Simulation summary

[r2SCAN+rVV10] CeK3Np2S6 in C2/m: volume = 27.3 Å^3/atom
[r2SCAN+U] AcCs3Np2O9 in P-3m1: volume = 18.0 Å^3/atom
[r2SCAN] lithium thioantimonate in I-42m: volume = 21.8 Å^3/atom
[r2SCAN] CuPt4Sn3Sr2 in P-4m2: volume = 22.1 Å^3/atom
[r2SCAN+rVV10] InSn5Te6 in C2/m: volume = 31.3 Å^3/atom
[r2SCAN+rVV10] Na2MnGe2Se6 in I4/mcm: volume = 25.9 Å^3/atom [observed: volume 26.19 Å³/atom (153 K, diffraction)]
[r2SCAN+rVV10] Ce4PSe3 in Cmmm: volume = 26.9 Å^3/atom
[r2SCAN] CuHf3Zn8 in R3m: volume = 15.5 Å^3/atom
[r2SCAN] YPt4Sn12 in Im-3: volume = 24.7 Å^3/atom
[r2SCAN] F12TcTl2Zn3 in R-3m: volume = 16.0 Å^3/atom
[r2SCAN+rVV10] CaPu2Te4 in I-42d: volume = 30.1 Å^3/atom
[r2SCAN] LaPd3Ga4 in P4/mmm: volume = 18.9 Å^3/atom
[r2SCAN] AgSnSrZn2 in Imm2: volume = 22.8 Å^3/atom
[r2SCAN] YMg12 in I4/mmm: volume = 23.6 Å^3/atom
[r2SCAN+rVV10] Bi2HgK4 in R-3m: volume = 45.4 Å^3/atom
[r2SCAN] La6Mg23P in Fm-3m: volume = 26.1 Å^3/atom [observed: volume 26.12 Å³/atom (298 K, diffraction)]
[r2SCAN+rVV10] Au3InBi2 in Cmcm: volume = 24.2 Å^3/atom
[r2SCAN] Ge2RhU in Immm: volume = 19.2 Å^3/atom
[r2SCAN+U] CrF4Na in P2_1/c: volume = 12.4 Å^3/atom [observed: volume 12.66 Å³/atom (diffraction)]
[r2SCAN+rVV10] C11H14BrNO3S in P-1: volume = 9.9 Å^3/atom
[r2SCAN] LaZn in Pnma: volume = 26.3 Å^3/atom [observed: LaZn (Pm-3m): volume 26.37 Å³/atom (diffraction)]
[r2SCAN] Fe3Ge in Pm-3n: volume = 12.4 Å^3/atom [observed: Fe3Ge (P63/mmc): volume 12.21 Å³/atom (diffraction)]
[r2SCAN] PtRh5S8 in F-43m: volume = 17.0 Å^3/atom
[r2SCAN+rVV10] BrH2LuO2 in Pnma: volume = 12.1 Å^3/atom
[r2SCAN+rVV10] At2Ca2Te in P-3m1: volume = 38.6 Å^3/atom
[r2SCAN] B2Cs2O6Ti in R-3m: volume = 15.6 Å^3/atom
[r2SCAN] Li2BaSrAsP in P3m1: volume = 24.7 Å^3/atom
[r2SCAN] Ti5NiPd4 in P4/mmm: volume = 15.0 Å^3/atom
[r2SCAN] Zn4OF6 in P63mc: volume = 10.3 Å^3/atom
[r2SCAN] Ti2Ir2In in P4/mbm: volume = 16.5 Å^3/atom
[r2SCAN+rVV10] C16H13ClO2 in P2_1: volume = 9.6 Å^3/atom
[r2SCAN+U] FeIrO6Sn in P-31c: volume = 11.0 Å^3/atom